Calculated properties

We ran r2SCAN meta-GGA on CsHf9N12 (space group #157) and found that its mean atomic volume is 16.0 Å^3/atom.
We ran r²SCAN+rVV10 on ordered Ga0.25Al0.75Sb (space group #121) and found that its heat of formation is -0.22 eV atom⁻¹.
We ran r2SCAN meta-GGA on NdTiSbO6 (space group P-1) (remark: 4f levels left out) and found that its theoretical minimum direct band gap is 3.36 eV.
When the (001) surface of ThPaSe4 (space group P2/m) is calculated with r²SCAN+D4, the surface energy is 0.11 J m⁻².
When AuAlSe2 (space group C2) is calculated with r2SCAN meta-GGA, the mean atomic volume is 24.1 Å^3/atom.
We ran the study of a defect (r²SCAN, against HSE06's band edges) on Rb on Sr's site in SrCa2PSI (space group P3m1) and found that its formation energy of the defect with the Fermi level at mid-gap, under growth conditions that favour it is 0.75 eV.
When MgGe3Se6 (space group #146) is calculated with r²SCAN+rVV10, the mean atomic volume is 23.8 Å^3/atom.
When Zn5SbO7F (space group #8) is calculated with HSE06 hybrid DFT, the theoretical bandgap is 3.06 eV.
We ran r2SCAN meta-GGA on MgCu2Be3 (space group #191) and found that its calculated density is 4.36 g/cc, its decomposition energy (negative if stable) is 68 meV atom⁻¹, its cohesive energy Ec is 3.55 eV atom⁻¹ and its DOS(EF) is 0.26 per eV per atom.
When Pd4Ga3Sn (space group #4) is calculated with DFT (PBEsol), the heat of formation is -0.63 eV atom⁻¹.
When ordered AlSb0.5P0.5 (space group #115) is calculated with r²SCAN+rVV10, the heat of formation is -0.41 eV atom⁻¹.
We ran r2SCAN meta-GGA on the (01-11) surface of Zr2O (space group P-3m1) and found that its WF is 3.30 eV.
We ran r2SCAN meta-GGA on PdSn3V16O48 (space group #3) and found that its heat of formation is -2.27 eV atom⁻¹.
When AlP (space group #61) is calculated with HSE06 hybrid DFT, the theoretical minimum direct band gap is 2.78 eV. Experiment gives AlP (zincblende, F-43m) a smallest direct gap of 3.63 eV (4 K, optical).
When V2O5 (space group I-4) is calculated with r²SCAN+rVV10, the mean atomic volume is 11.5 Å^3/atom. Experiment gives V2O5 (Pmmn) a volume of 12.91 Å³/atom (diffraction).
We ran r2SCAN meta-GGA on Hf5Ga2C3 (space group #166) and found that its Wulff shape elongation is 1.13, its flatness of the Wulff polyhedron is 1, its fraction of the Wulff shape covered by the predominant {hkl} family is 42 %, its ⟨γ⟩_Wulff is 2.13 J m⁻², its formation energy of a 5 nm nanoparticle is -0.637 eV atom⁻¹ and its Wulff crystal sphericity is 0.91.